{"compound": "Be3ZnS2Te2", "space_group": "R3m", "system": "(11-20) surface, 9.6 Å film", "method": "PBE", "theoretical smallest direct gap [eV]": 2.268}
{"compound": "(11-20)-oriented AlB2P3 surface", "space_group": "#156", "system": "8.5 Å thin film", "method": "HSEsol", "theoretical smallest direct gap [eV]": 1.512}
{"compound": "CdCl2-type CdBr2", "space_group": "R-3m", "system": "sheet, 1 layer", "method": "MS2", "theoretical smallest direct gap [eV]": 3.886, "experiment": "bulk CdBr2 (R-3m): band gap = 4.47 eV"}
{"compound": "PtSnS", "space_group": "#198", "method": "HSE06", "theoretical smallest direct gap [eV]": 1.427}
{"compound": "(11-20)-oriented MgCdTe2 surface", "space_group": "#160", "system": "11.4 Å thin film", "method": "HSE06@PBE", "theoretical smallest direct gap [eV]": 2.470}
{"compound": "Zn3SSe2", "space_group": "P3m1", "method": "HSE06@PBE", "theoretical smallest direct gap [eV]": 2.271}
{"compound": "(100)-oriented WTiO4 surface", "space_group": "#44", "system": "4.0 Å thin film", "method": "revPBE", "theoretical smallest direct gap [eV]": 0.568}
{"compound": "LaCuOS", "space_group": "P-6m2", "method": "HSE06", "theoretical smallest direct gap [eV]": 1.306, "experiment": "LaCuOS (P4/nmm): band gap = 3.1 eV"}